- rocksalt sodium chloride in Fm-3m: revPBE vL 4.29 km s⁻¹, speed of sound (shear) 2.51 km s⁻¹, Debye temperature (ΘD) 284 K [measured: longitudinal speed of sound = 4.666 km/s (isotropic speed), transverse speed of sound = 2.65 km/s (halite), Debye temperature = 281 K (representative value)]
- antifluorite magnesium plumbide: RPBE vL 3.50 km s⁻¹, speed of sound (shear) 2.08 km s⁻¹, Debye temperature (ΘD) 223 K [measured: Debye temperature = 244 K]
- rutile chromium dioxide: DFT (PBE) vL 8.98 km s⁻¹, speed of sound (shear) 4.94 km s⁻¹, Debye temperature (ΘD) 757 K
- GdRh2Si2 in I4/mmm: DFT-LDA vL 5.91 km s⁻¹, speed of sound (shear) 3.38 km s⁻¹, Debye temperature (ΘD) 444 K
- NaBrO3 in P213: vdW-DF3-opt2 vL 4.17 km s⁻¹, speed of sound (shear) 2.40 km s⁻¹, Debye temperature (ΘD) 323 K [measured: longitudinal speed of sound = 3.945 km/s (cubic, single crystal, 300 K, Hill average of single-crystal constants, adiabatic, ultrasonic pulse), transverse speed of sound = 2.235 km/s (cubic, single crystal, 298 K, Hill average of single-crystal constants, adiabatic, ultrasonic pulse), Debye temperature = 217 K (from elastic constants, BrO3 counted as one unit)]
- lanthanum tritelluride in Cmcm: BEEF-vdW vL 2.80 km s⁻¹, speed of sound (shear) 1.60 km s⁻¹, Debye temperature (ΘD) 149 K [measured: Debye temperature = 180 K (from the low-temperature heat capacity, on a single crystal)]
- Cu in Fm-3m: r²SCAN+D3 vL 5.25 km s⁻¹, speed of sound (shear) 2.58 km s⁻¹, Debye temperature (ΘD) 378 K [measured: longitudinal speed of sound = 4660 m/s (ultrasonic), transverse speed of sound = 2245 m/s, or 2.245 km/s (polycrystal, unstressed, polarized perpendicular to later stress axis, EMAR), Debye temperature = 343 K (fcc)]
- cobalt triantimonide in Im-3: MS2 vL 4.83 km s⁻¹, speed of sound (shear) 2.90 km s⁻¹, Debye temperature (ΘD) 335 K [measured: longitudinal speed of sound = 4.76 km/s (skutterudite, 298 K, 99% dense), transverse speed of sound = 2.8 km/s (skutterudite, 298 K, 95% dense), Debye temperature = 307 K (skutterudite)]
- Tl2Ba2CaCu2O8 in I4/mmm: BEEF-vdW vL 4.34 km s⁻¹, speed of sound (shear) 2.45 km s⁻¹, Debye temperature (ΘD) 324 K [measured: Debye temperature = 254 K]
- tetradymite-type Sb2Te2Se in R-3m: MS2 vL 2.79 km s⁻¹, speed of sound (shear) 1.71 km s⁻¹, Debye temperature (ΘD) 172 K
- rocksalt cadmium oxide: DFT (PBEsol) vL 5.05 km s⁻¹, speed of sound (shear) 2.43 km s⁻¹, Debye temperature (ΘD) 346 K [measured: Debye temperature = 255 K (NaCl structure, diffraction, neutral-atom scattering factors, X-ray Debye-Waller factors)]
- monoclinic copper germanium sulfide: vdW-DF-cx vL 5.28 km s⁻¹, speed of sound (shear) 2.72 km s⁻¹, Debye temperature (ΘD) 341 K [measured: longitudinal speed of sound = 5.66 km/s (298 K, ultrasonic), Debye temperature = 254 K (300 K)]
- SrAuSi3 in I4mm: rVV10 vL 4.52 km s⁻¹, speed of sound (shear) 2.41 km s⁻¹, Debye temperature (ΘD) 294 K [measured: Debye temperature = 410 K (polycrystal, calorimetric, low-temperature specific heat)]
- BaMn2P2 in I4/mmm: optB88-vdW vL 4.60 km s⁻¹, speed of sound (shear) 2.75 km s⁻¹, Debye temperature (ΘD) 334 K [measured: Debye temperature = 348 K (ThCr2Si2-type tetragonal, single crystal, calorimetric, low-temperature heat capacity)]
- DyCuGe in P63mc: rVV10 vL 4.32 km s⁻¹, speed of sound (shear) 2.50 km s⁻¹, Debye temperature (ΘD) 305 K
- rocksalt rubidium fluoride in Fm-3m: vdW-DF-cx vL 3.44 km s⁻¹, speed of sound (shear) 1.93 km s⁻¹, Debye temperature (ΘD) 222 K [measured: longitudinal speed of sound = 3.42 km/s (rock salt, polycrystal), transverse speed of sound = 1.82 km/s (rock salt, polycrystal), Debye temperature = 212 K (NaCl structure, 298 K, from elastic constants, from room-temperature elastic constants)]
- molybdenum antimonide in Im-3m: DFT (r2SCAN) vL 4.74 km s⁻¹, speed of sound (shear) 2.58 km s⁻¹, Debye temperature (ΘD) 304 K [measured: Debye temperature = 283 K (polycrystal, calorimetric, relaxation calorimetry)]
- LaOs4Sb12 in Im-3: AM05 vL 4.40 km s⁻¹, speed of sound (shear) 2.43 km s⁻¹, Debye temperature (ΘD) 279 K [measured: Debye temperature = 270 K (single crystal, calorimetric, relaxation calorimetry)]
- CsCl-type HfRh: optB88-vdW vL 4.01 km s⁻¹, speed of sound (shear) 1.34 km s⁻¹, Debye temperature (ΘD) 167 K [measured: HfRh (phase not stated): Debye temperature = 270 K (calorimetric, annealed 3 h at 1600 C)]
- auricupride (Cu3Au): r²SCAN+rVV10 vL 4.42 km s⁻¹, speed of sound (shear) 2.10 km s⁻¹, Debye temperature (ΘD) 297 K [measured: Debye temperature = 284 K]
- rock-salt NaF in Fm-3m: BEEF-vdW vL 5.72 km s⁻¹, speed of sound (shear) 3.47 km s⁻¹, Debye temperature (ΘD) 482 K [measured: longitudinal speed of sound = 5.66 km/s (cubic, single crystal, 298 K), transverse speed of sound = 3.34 km/s (rock salt, polycrystal), Debye temperature = 492 K (NaCl structure, from elastic constants, near 0 K)]
- scheelite calcium tungstate: revPBE+D3 vL 4.50 km s⁻¹, speed of sound (shear) 2.42 km s⁻¹, Debye temperature (ΘD) 338 K [measured: longitudinal speed of sound = 4.616 km/s (tetragonal, 293 K, Hill average of single-crystal elastic constants), transverse speed of sound = 2.466 km/s (tetragonal, 293 K, Hill average of measured adiabatic single-crystal elastic constants), Debye temperature = 349.1 K (tetragonal, 293 K, from elastic constants, Hill average of single-crystal elastic constants)]
- Cr3Ir in Pm-3n: revPBE+D3 vL 5.81 km s⁻¹, speed of sound (shear) 3.17 km s⁻¹, Debye temperature (ΘD) 454 K [measured: Debye temperature = 449 K (A15)]
- marcasite-type iron diselenide: optB86b-vdW vL 5.94 km s⁻¹, speed of sound (shear) 3.65 km s⁻¹, Debye temperature (ΘD) 469 K [measured: Debye temperature = 366 K (calorimetric, near 0 K, from T^3 law)]
- marcasite-type RuSb2 in Pnnm: MS2 vL 5.25 km s⁻¹, speed of sound (shear) 3.13 km s⁻¹, Debye temperature (ΘD) 368 K [measured: Debye temperature = 359 K (single crystal, calorimetric, specific heat)]
- potassium iodide in Fm-3m: revPBE+D3 vL 2.53 km s⁻¹, speed of sound (shear) 1.39 km s⁻¹, Debye temperature (ΘD) 121 K [measured: longitudinal speed of sound = 2.62 km/s (at 298 K), transverse speed of sound = 1.387 km/s (rock salt, single crystal, 298 K, Hill average of single-crystal constants, ultrasonic pulse), Debye temperature = 131 K (calorimetric, limit T to 0 K)]
- rock-salt SmTe in Fm-3m, 4f electrons in the valence: DFT (PBE) vL 3.17 km s⁻¹, speed of sound (shear) 1.89 km s⁻¹, Debye temperature (ΘD) 185 K [measured: Debye temperature = 151 K (NaCl type, 298 K, diffraction, X-ray Debye-Waller factors)]
- palladium silicide in P-62m: revTPSS vL 5.48 km s⁻¹, speed of sound (shear) 2.51 km s⁻¹, Debye temperature (ΘD) 341 K [measured: Debye temperature = 337 K (calorimetric, low-temperature specific heat)]
- B1 rubidium chloride: DFT-LDA vL 3.36 km s⁻¹, speed of sound (shear) 1.78 km s⁻¹, Debye temperature (ΘD) 173 K [measured: longitudinal speed of sound = 3.094 km/s (rock salt, 300 K, Hill average from single-crystal stiffnesses, ultrasonic pulse), transverse speed of sound = 1.657 km/s (NaCl structure, polycrystal, derived from elastic constants and density, VRH average), Debye temperature = 165 K]
- zincblende boron phosphide: optB88-vdW vL 11.3 km s⁻¹, speed of sound (shear) 7.43 km s⁻¹, Debye temperature (ΘD) 1061 K [measured: Debye temperature = 985 K]
- rock-salt PbTe in Fm-3m: AM05 vL 3.06 km s⁻¹, speed of sound (shear) 1.79 km s⁻¹, Debye temperature (ΘD) 174 K [measured: longitudinal speed of sound = 2910 m/s (300 K, ultrasonic pulse-echo), transverse speed of sound = 1610 m/s, or 1.61 km/s (rock-salt, ultrasonic), Debye temperature = 130 K (calorimetric)]
- matlockite-type barium fluorochloride in P4/nmm: vdW-DF2 vL 4.00 km s⁻¹, speed of sound (shear) 2.11 km s⁻¹, Debye temperature (ΘD) 240 K